- Ba2BeP2 (Pnma): r²SCAN+rVV10 net magnetization 0.00 μ_B/atom
- AlTlSiO4 (Pnma, orthorhombic): r2SCAN net magnetization 0.00 μ_B/atom
- PmCl2F (C2/c, monoclinic): r2SCAN (remark: 4f moments left out) net magnetization 0.00 μ_B/atom
- PdSr2Ge2O7 (Cmcm, orthorhombic): r2SCAN net magnetization 0.00 μ_B/atom
- Sc4OsCl5 (scandium osmium chloride) (C2/m, monoclinic): r2SCAN net magnetization 0.00 μ_B/atom
- AgAlS2 (silver aluminum sulfide) (Pmc2_1, orthorhombic): HSE06 net magnetization 0.00 μ_B/atom
- YCo3 (Cmcm): r2SCAN (remark: the magnetic order is undecided) net magnetization 1.11 μ_B/atom; vs experimental value: YCo3 (R-3m): net moment 0.45 μB/atom (by vibrating-sample magnetometry, on a powder)
- SmTl intermetallic (Pm-3m, cubic): r2SCAN (remark: 4f moments left out) net magnetization 0.00 μ_B/atom
- SrLaMn2O6 (strontium lanthanum manganese oxide) (Fm-3m, cubic): r2SCAN net magnetization 0.70 μ_B/atom
- RbKCoO3 (rubidium potassium cobalt oxide) (Aem2, orthorhombic): r²SCAN+U net magnetization 0.00 μ_B/atom
- U2C2As (C2/m, monoclinic): r2SCAN net magnetization 0.00 μ_B/atom
- perovskite-type NbRbO3 (Amm2, orthorhombic): r2SCAN net magnetization 0.00 μ_B/atom
- hexagonal BiNa3 (P6_3/mmc, hexagonal): PBE net magnetization 0.00 μ_B/atom
- ThAlSbO6 (P312, trigonal): r2SCAN net magnetization 0.00 μ_B/atom
- RbBr7 (R-3m): r²SCAN+rVV10 net magnetization 0.00 μ_B/atom
- Hf2Mn3Al (P63/mmc): r2SCAN net magnetization 0.00 μ_B/atom
- tetragonal LaOF: r²SCAN+rVV10 net magnetization 0.00 μ_B/atom
- Hg2GeTe4 (I-42m, tetragonal): PBE net magnetization 0.00 μ_B/atom
- AgCuCl2 (silver copper chloride) (I-42d, tetragonal): PBE net magnetization 0.00 μ_B/atom
- RhSn intermetallic (Pm-3m, cubic): PBE net magnetization 0.00 μ_B/atom
- Mn2NH (P4/mmm, tetragonal): r2SCAN net magnetization 0.05 μ_B/atom
- Li4Mn2AgAs3 (lithium manganese silver arsenide) (Pmm2, orthorhombic): r2SCAN net magnetization 0.00 μ_B/atom
- Li2CdCl4 (Cm): r²SCAN+rVV10 net magnetization 0.00 μ_B/atom
- TlLaTe2 (thallium lanthanum telluride) (P6_3/mmc, hexagonal): r2SCAN net magnetization 0.00 μ_B/atom
- Li2GeVO5 (P4/nmm, tetragonal): r²SCAN+U (remark: the magnetic order is undecided) net magnetization 0.00 μ_B/atom
- Cs2PtP2 (C2/m): r2SCAN net magnetization 0.00 μ_B/atom
- Li2PtSe2 (lithium platinum selenide) (C2/m, monoclinic): r²SCAN+rVV10 net magnetization 0.00 μ_B/atom
- BaPbO2 (Fdd2): rev-vdW-DF2 net magnetization 0.00 μ_B/atom
- Sm2(OH)3F3 (P-6): vdW-DF-cx (remark: 4f moments left out) net magnetization 0.00 μ_B/atom
- EuGdN2 (europium gadolinium nitride) (P4/nmm, tetragonal): r2SCAN net magnetization 0.00 μ_B/atom
- La2Rh15In2 intermetallic (R-3m, rhombohedral): r2SCAN net magnetization 0.00 μ_B/atom
- post-aragonite BaCO3: PBE net magnetization 0.00 μ_B/atom